Task: estimate the r2SCAN, Reuss's bound at 300 K result for BaMgF4 (Cmc21).
Answer: bulk modulus B_0 56 GPa
As measured, BaMgF4 (Cmc21) has a bulk modulus of 60.65 GPa (orthorhombic, 293 K, adiabatic, Hill average of single-crystal constants, ultrasonic pulse).

Q: What does revTPSS give for Cr2ZnSe4 (Fd-3m, #227)?
A: The E_f is -0.60 eV/atom.

Q: What does r2SCAN-L give for CsCl-type CsI (Pm-3m, #221)?
A: The a-axis length is 4.588 angstrom.
In the lab, CsI (Pm-3m) shows a = 4.57 Å (298 K).

Q: What does HSE06 give for L12 Pd3Y?
A: The net magnetic moment μ is 0.07 μB per atom.

Q: What does r²SCAN give for kesterite ZnCu2GeS4 (I-4, #82)?
A: The E_f is -0.56 eV/atom.

Task: estimate the RPBE result for B1 MgO.
Answer: V/N 9.9 Å³ per atom
Experiment gives MgO (Fm-3m) a volume of 9.35 Å³/atom (300 K, diffraction).

Task: estimate the HSE06+D3 result for K2FeGe3Se8 (P21) (remark: D3 may have made this false).
Answer: E_f -0.70 eV/atom

Q: What does rev-vdW-DF2 give for CuMg2 (Fddd, #70)?
A: The V/N is 17.9 Å³ per atom.
In the lab, CuMg2 (Fddd) shows a volume of 18.22 Å³/atom (diffraction).

Task: estimate the BLYP result for UB2 (P6/mmm).
Answer: V/N 11.6 Å³ per atom
In the lab, UB2 (P6/mmm) shows a volume of 11.28 Å³/atom (diffraction).

Q: What does r2SCAN+D4 give for karelianite (V2O3)?
A: The orientation-averaged shear modulus G is 92.2 GPa, the polycrystalline Young's modulus E is 240 GPa, the isotropic Poisson's ratio is 0.304, the stiffness matrix element C11 is 306 GPa, the stiffness matrix element C12 is 120 GPa and the stiffness matrix element C13 is 161 GPa.
When it is measured, the shear modulus is 81.2 GPa (α-Al2O3 type (trigonal), single crystal, 298 K, Hill average, ultrasonic pulse), the Poisson's ratio is 0.294 (α-Al2O3 type (trigonal), single crystal, 298 K, Hill average, ultrasonic pulse), the C11 is 216 GPa (trigonal, single crystal, 293 K, ultrasonic), the C12 is 71 GPa (trigonal, single crystal, 293 K, ultrasonic) and the C13 is 148 GPa (trigonal, single crystal, 293 K, ultrasonic).

Task: estimate the revPBE result for vacancy-ordered double perovskite Cs2SnBr6 (Fm-3m).
Answer: a-axis length 11.781 angstrom
In experiments on it, a = 10.8 Å.

Q: What does revPBE give for NaBrO3 (P213)?
A: The orientation-averaged shear modulus G is 11.0 GPa, the polycrystalline Young's modulus E is 27.3 GPa, the isotropic Poisson's ratio is 0.234, the stiffness matrix element C11 is 31.1 GPa, the stiffness matrix element C12 is 10.0 GPa and the stiffness matrix element C13 is 10.0 GPa.
In experiments on NaBrO3 (P213), the shear modulus is 16.69 GPa (cubic, single crystal, 300 K, Hill average of single-crystal constants, adiabatic, ultrasonic pulse), the Poisson's ratio is 0.263 (cubic, single crystal, 300 K, Hill average of single-crystal constants, adiabatic, ultrasonic pulse), the C11 is 57.32 GPa (single crystal, 298 K) and the C12 is 17.6 GPa (single crystal).

Task: estimate the HSEsol result for ZrLa2S5 (Pnma, #62).
Answer: calculated direct gap E_g^dir 1.76 eV

Task: estimate the revPBE result for alpha-Dy.
Answer: v_L 3.01 km/s, transverse elastic wave velocity 1.79 km/s and Debye characteristic temperature 184 K
As measured, it has a longitudinal speed of sound of 2.96 km/s (298 K), a transverse speed of sound of 1720 m/s and a Debye temperature of 186 K.

Task: estimate the BLYP result for orthorhombic FeGdO3 (remark: without LO-TO splitting).
Answer: highest optical phonon frequency at Γ 517 1/cm
When it is measured, the highest zone-centre phonon is 640.5 cm⁻¹ (powder, 80 K, Raman).

Task: estimate the BLYP result for orthorhombic FeYO3 (Pnma, #62).
Answer: total (electronic + ionic) dielectric constant 68.0

Q: What does LAK give for α-Mn2O3 (Pbca, #61)?
A: The a-axis length is 9.515 angstrom, the b is 9.521 angstrom and the length of lattice vector c is 9.484 angstrom.
In the lab, it shows a = 9.412, b = 9.418, c = 9.423 Å (diffraction, on the paper's own axes).

Q: What does HSE06+D3 give for SnPtHf (F-43m, #216)?
A: The a-axis length is 6.261 angstrom.
In the lab, it shows a = 6.31 Å (diffraction).

Task: estimate the BLYP result for Ru2Ge3 (P-4c2, #116).
Answer: E_f -0.18 eV/atom

Task: estimate the r2SCAN+rVV10 result for Li2Mo2O11Se2 (Pmn21, #31).
Answer: V/N 12.7 Å³ per atom

Q: What does LDA give for perovskite OsNaO3?
A: The E_f is -1.58 eV/atom.

Q: What does revPBE give for rock-salt MgS (Fm-3m, #225)?
A: The highest vibrational frequency at Γ including longitudinal-transverse optical splitting is 384 1/cm and the long-wavelength LO phonon frequency ω_LO is 384 1/cm.
Experiment gives MgS (Fm-3m) a zone-centre LO phonon of 430 cm⁻¹ (NaCl type).

Q: What does PBE+D3 give for post-perovskite IrCaO3 (remark: in its own antiferromagnetic order)?
A: The net magnetic moment μ is 0.00 μB per atom.
When it is measured, the saturation moment per atom is 0.008 μB (polycrystal, 5 K, SQUID magnetometry).

Task: estimate the r2SCANh result for Nb3Se5Cl7 (P21/m).
Answer: calculated direct gap E_g^dir 2.10 eV
In the lab, it shows a band gap of 1.49 eV (monoclinic, 300 K).